crystal; space group; system; functional; remark; result; experimental value
Li9SbAs2; Immm; -; r2SCAN meta-GGA; -; "calculated density 3.007 g cm⁻³; average distance from each atom to its closest neighbor 2.669 Å; a-axis lattice constant 4.439 Å; b 6.251 Å; unit-cell edge length c 13.30 Å; average nearest-neighbor distance around Sb (CN = 8) 2.808 Å"; -
CsS₂Sc; R3m; N dopant on a S site (NS) (site 2 of 2), 1 out of 14; HSE06 hybrid DFT; doubtful: a missing or small moment may come from starting with too little spin, or none; ΔE_sub 4.29 eV; -
HfMg₂Zn₃; P4/mmm; -; PET-OMAD-S (machine-learned potential); -; lowest ω_opt(Γ) (< 0 if imaginary) 85.78 1/cm; -
Ca₂H₄Pd; I4/mmm; -; rev-vdW-DF2; -; hole effective mass (harmonic mean over directions) 0.870 m_0; -
SSb; Cm; -; DFT-LDA; doubtful; density of states within about 0.4 eV of the Fermi energy 0.161 states/eV per atom; -
C₄NbTaTi₂; I4/mmm; neutral vacant C site (VC) (next to 1 Nb, 1 Ta and 4 Ti), 32-atom simulation cell; r2SCAN meta-GGA; -; density of states within about 0.4 eV of the Fermi energy 0.302 states/eV per atom; -
zircon-type LuVO4; I41/amd; -; PBE0; -; "calculated widest gap in the density of states around E_F 5.244 eV; calculated E_LUMO − E_HOMO 5.244 eV"; band gap 3.79 eV (normal-incidence reflectance maximum)
AgIn₄Mg₅; P4/mmm; (110) facet, slab thickness = 4.6 Å; DFT-LDA; -; calculated energy gap 0.00 eV; -
InPt₂Sc; P4/mmm; (110) facet, slab thickness = 21.9 Å; DFT-LDA; -; workfunction 4.28 eV; -
TiPtNiZn; I-4m2; (100) surface, 3.8 Å film; DFT (PBEsol); doubtful; workfunction 4.60 eV; -
BaCuFSe; P4/nmm; (100) facet, slab thickness = 8.3 Å; DFT (PBEsol); -; E_surf 0.43 J m-2; -
AsSb₇Sc₆Y₂; Imm2; -; TM; doubtful: it includes the strain energy of another functional's geometry; E_f -1.07 eV/atom; -